C49 TiSi2 (space group Cmcm) by PBE -> volume per atom 14 Å^3/atom; vs measured: TiSi2 (Fddd): volume 14.14 Å³/atom (diffraction)
monoclinic Y2Sc2AlInN6 (space group Cm, no. 8) by r2SCAN -> volume per atom 12 Å^3/atom
orthorhombic MnP (space group Pnma, no. 62) by LDA -> volume per atom 11 Å^3/atom; vs measured: volume 12.34 Å³/atom (diffraction)
TaWMo (space group Fmm2) by PET-MAD-S 1.6 (machine-learned potential) -> volume per atom 16 Å^3/atom
monoclinic Sb4SeS3I4 (space group Pm, no. 6) by PBEsol -> volume per atom 32 Å^3/atom
Bi4PO4Cl (space group C2/m) by MACE-MPA-0 (machine-learned potential) -> volume per atom 20 Å^3/atom
rhombohedral InSbSeTe2 (space group R3m, no. 160) by MACE-MPA-0+D3(BJ) (machine-learned potential) -> volume per atom 29 Å^3/atom
γ′-TaCo3 by EAM (force field) -> volume per atom 12 Å^3/atom; vs measured: volume 12.36 Å³/atom (diffraction)
TaNbVC2N (space group Pm) by PET-OMat-S (machine-learned potential) -> volume per atom 11 Å^3/atom
RuOs3GeSn3 (space group P1) by MACE-MPA-0 (machine-learned potential) -> volume per atom 17 Å^3/atom
Tl2Ga2SeTe3 (space group Pma2) by PET-OMAD-S (machine-learned potential) -> volume per atom 29 Å^3/atom
tetragonal Ga2PN (space group P-4m2, no. 115) by LDA -> volume per atom 15 Å^3/atom
monoclinic HfTi2Zr3N4 (space group Cm, no. 8) by PBEsol -> volume per atom 13 Å^3/atom
orthorhombic FeVO4 (space group Cmcm, no. 63) by PBE (remark: not the ground state) -> volume per atom 12 Å^3/atom; vs measured: volume 11.86 Å³/atom (diffraction)
cubic CsPbCl3 (space group Pm-3m, no. 221) by PBEsol -> volume per atom 35 Å^3/atom; vs measured: volume 35.22 Å³/atom (diffraction)
monoclinic Al2InGaTe2Se2 (space group C2, no. 5) by MACE-MPA-0 (machine-learned potential) -> volume per atom 30 Å^3/atom
monoclinic BaSeO3 (space group P21/m, no. 11) by PBEsol -> volume per atom 17 Å^3/atom
rhombohedral Sb by PBEsol -> volume per atom 30 Å^3/atom; vs measured: volume 29.99 Å³/atom (78 K, diffraction)
cubic Sn4GeC3 (space group P-43m, no. 215) by PBE -> volume per atom 19 Å^3/atom
monoclinic YTaCl8 (space group P2, no. 3) by PBE+D3(BJ) -> volume per atom 28 Å^3/atom
rhombohedral Ag2TaNbO6 (space group R3, no. 146) by SevenNet-l3i5 (machine-learned potential) -> volume per atom 13 Å^3/atom
bcc Fe (space group Im-3m, no. 229) by PBE -> volume per atom 11 Å^3/atom; vs measured: volume 11.64 Å³/atom (10 K, diffraction)
CuPt-type InGaAs2 by MACE-MPA-0 (machine-learned potential) -> volume per atom 27 Å^3/atom
CuAu-ordered AlInAs2 (space group P-4m2, no. 115) by PBE -> volume per atom 26 Å^3/atom